First-principles data

Ni3Si5As (P3m1) by SevenNet-0 (machine-learned potential) -> formation energy -0.34 eV per atom
6H-CdI2 (P-3m1), -1.5% biaxial strain in the (0001) plane by PBE+D3(BJ) -> volume 34.8 Å³ per atom; vs expt.: unstrained CdI2 (P3m1): volume 35.47 Å³/atom (diffraction)
SrGaGeH (P3m1), +2% biaxial strain in the (10-10) plane by PET-OMat-S+D3(BJ) (machine-learned potential) (remark: without LO-TO splitting) -> highest zone-center phonon 1129 cm⁻¹
GaAl3O6 (Cm), +1.5% biaxial strain in the (001) plane by HSE06@PBE -> computed band gap 5.51 eV; vs expt.: GaAl3O6 (alloy, R-3c): band gap 7.88 eV (film, XPS energy-loss onset)
V2O3 (Pnma) by MACE-MPA-0 (machine-learned potential) -> volume 10.0 Å³ per atom; vs expt.: V2O3 (R-3c): volume 9.88 Å³/atom (diffraction)
ordered In₀.₅Ga₀.₅Te (I222), (100)-plane biaxial strain: -1% by PET-OMat-S (machine-learned potential) -> energy relative to the unstrained cell 0.788 meV/atom, mean in-plane stress, positive in tension -0.401 GPa
wurtzite InSb by revPBE (remark: doubtful) -> shear modulus (Hill average) 17.57 GPa, Young's modulus (Hill average) 45.01 GPa, elastic constant C11 58.83 GPa, elastic constant C12 26.97 GPa, elastic constant C13 16.06 GPa, elastic constant C33 72.21 GPa; vs expt.: InSb (F-43m): shear modulus 23 GPa (isotropic average); InSb (zincblende, F-43m): Young's modulus 61.9 GPa (isotropic polycrystal average)
CuSnO₂ (copper tin oxide) (Imma) by DFT-LDA -> magnetic moment 0.00 μB per atom
Sn2SSe3 (P-3m1), P-3m1 order with 25% unlike pairs by PBE+rVV10L -> computed smallest direct gap 0.871 eV
NaLaS₂ (sodium lanthanum sulfide) (I4₁/amd), orthorhombic Fdd2 starting geometry by DFT (PBEsol) -> formation energy -1.86 eV per atom
Cs₃As₅O₉ (P31m) by DFT (PBEsol) -> lowest optical phonon at the zone centre (negative if imaginary) -28.90 cm⁻¹, mean electronic relative permittivity 3.189, long-wavelength refractive index (mean over directions) 1.786, birefringence (extraordinary less ordinary index) -0.149
Fe2Ge3Si (Fmm2), +3% shear strain between [001] and [010] by DFT (PBE) -> magnetic moment 0.00 μB per atom
MoWS₂Te₂ (P6̄m2), -4.5% strain applied along the [11̄00] axis by rVV10 -> lattice constant a 3.289 Å, lattice constant c 13.54 Å, density 7.621 g/cm³, mean distance to the nearest neighbour 2.577 Å, shortest distance from Te to its first shell of neighbours 2.713 Å, longest distance from Te to its first shell of neighbours 2.743 Å
2H-Au by rSCAN -> density of states within about 0.2 eV of the Fermi level 0.281 states/eV per atom, mean Fermi velocity 13.95 10⁵ m/s
TiNbCaSrO₆ (F4̄3m) by DFT (PBE) (remark: doubtful) -> mean distance from the Nb site to its 6 nearest neighbours 1.997 Å
ZrHf₃S₆Se₂ (Pm), (001)-plane biaxial strain: +4.5% by r2SCAN+rVV10 -> hole mass (harmonic mean over directions) 0.647 m_e
HfPtS₄ (hafnium platinum sulfide) (P2/m), (001)-plane biaxial strain: -0.8% by MACE-MPA-0+D3(BJ) (machine-learned potential) -> volume 19.7 Å³ per atom
Ba₃HfTi₂O₉ (barium hafnium titanium oxide) (Amm2), uniaxially strained by +2.4% along [001], zero transverse strain by r2SCAN meta-GGA -> mean distance to the nearest neighbour 2.110 Å, shortest distance from Ti to its first shell of neighbours 1.843 Å, longest distance from Ti to its first shell of neighbours 1.985 Å
Pr₂CoTiO₆ (praseodymium cobalt titanium oxide) (Fm3̄m) by HSE06 hybrid DFT -> computed band gap 0.00 eV
TaRuC₂ (tantalum ruthenium carbide) (P6̄) by MACE-MPA-0 (machine-learned potential) -> volume 11.3 Å³ per atom
Cr₃O (chromium oxide) (P3̄1c) by DFT (PBEsol) -> volume 9.9 Å³ per atom
BaCdPF (P4/nmm), +3% biaxial strain in the (001) plane by DFT-LDA -> strain normal to the (001) plane -3.540 %
Fe-Pd compound Fe₃Pd₂ (I4/mmm) by DFT (PBEsol) -> density 9.912 g/cm³, mean distance to the nearest neighbour 2.487 Å, lattice constant a 2.835 Å, lattice constant c 15.86 Å, mean distance from the Pd site to its 8 nearest neighbours 2.685 Å
SnHfSi₂O₈ (P3), P = 4 GPa by DFT (PBEsol) -> electron effective mass 0.89 electron masses
YSc3B4O12 (R32) by MACE-MPA-0+D3(BJ) (machine-learned potential) -> formation energy -3.24 eV per atom
HgZnS2 (P63mc) by PET-OMAD-S (machine-learned potential) -> volume 22.1 Å³ per atom
NaGaSi2O6 (C2/c) by PET-OMat-S+D3(BJ) (machine-learned potential) -> volume 10.6 Å³ per atom; vs expt.: volume 10.41 Å³/atom (190 K, diffraction)
Pt-Ni-Al compound Pt₃NiAl₄ (R3) by DFT-LDA -> density of states within about 0.2 eV of the Fermi level 0.185 states/eV per atom
HfTi2VN4 (P2/m) by AM05 -> density of states within about 0.2 eV of the Fermi level 0.486 states/eV per atom, spin polarisation near the Fermi level -0.13 %, largest spin moment on one atom 0.163 μB
Pt-Ga-Pb compound Pt₆GaPb (P4/mmm), ε_biax = +1.5% in the (100) plane, all other strains zero by PET-OMat-S (machine-learned potential) -> energy relative to the unstrained cell 8.348 meV/atom, mean in-plane stress, positive in tension 5.157 GPa
hexagonal diamond (C), P = 4 GPa by DFT (PBEsol) -> lattice constant a 2.494 Å, lattice constant c 4.152 Å, density 3.568 g/cm³, mean distance to the nearest neighbour 1.531 Å, shortest distance from C to its first shell of neighbours 1.531 Å, longest distance from C to its first shell of neighbours 1.554 Å; vs expt.: C (P63/mmc) at ambient pressure: a = 2.49, c = 4.144 Å (diffraction); C (phase not stated) at ambient pressure: density 2.25 g/cm³
ordered ZnS₀.₇₅Te₀.₂₅ (Cm), P = 2 GPa by Stillinger-Weber (force field) -> volume 21.7 Å³ per atom